| formula | space group | system | observed | functional | calculated band gap [eV] |
|---|---|---|---|---|---|
| monoclinic Ag8Au3 intermetallic | #12 | - | - | r2SCAN meta-GGA | 0.00 |
| orthorhombic sodium monouranate | #55 | - | - | HSE06 hybrid DFT | 3.84 |
| ZnInAlTe4 | P2/m | - | - | HSE06 hybrid DFT | 1.11 |
| CeHf3O8 | P-1 | - | - | HSE06 hybrid DFT | 4.06 |
| cubic indium aluminum arsenide In7AlAs8 | #216 | - | - | DD-r2SCANH with spin-orbit coupling | 0.66 |
| orthorhombic strontium silver tin sulfide SrAg2SnS4 | #23 | - | - | DD-RSH-CAM with spin-orbit coupling | 1.52 |
| rhombohedral ZnInAsSe | #160 | - | - | HSE06 hybrid DFT | 1.02 |
| HT-clinoenstatite magnesium metasilicate | - | - | MgSiO3 (enstatite, Pbca): band gap = 8.8 eV (300 K, normal-incidence specular reflectance) | DD-RSH-CAM | 9.08 |
| monoclinic beryllium diphosphide | #15 | - | - | DD-r2SCANH | 1.60 |
| orthorhombic calcium tungsten oxide CaW2O6 | #74 | without spin polarization | - | HSE06 hybrid DFT | 0.00 |
| Rb2Pb2Pt2O7 | P-1 | - | - | HSE06 hybrid DFT | 2.74 |
| monoclinic SrGeSe2 | #14 | - | - | r2SCAN+rVV10 | 1.66 |
| rhombohedral calcium cadmium oxide CaCdO2 | #166 | - | Cd0.5Ca0.5O (alloy, Fm-3m): optical gap = 2.83 eV | HSE06 hybrid DFT | 3.36 |
| orthorhombic lanthanum thorium selenide La2ThSe5 | #62 | - | - | HSE06 hybrid DFT | 1.82 |
| rhombohedral tin tungsten oxide Sn3WO6 | #146 | - | - | DD-RSH-CAM with spin-orbit coupling | 2.75 |
| SrLa2Te4 | I-42d | - | - | HSE06 hybrid DFT | 1.89 |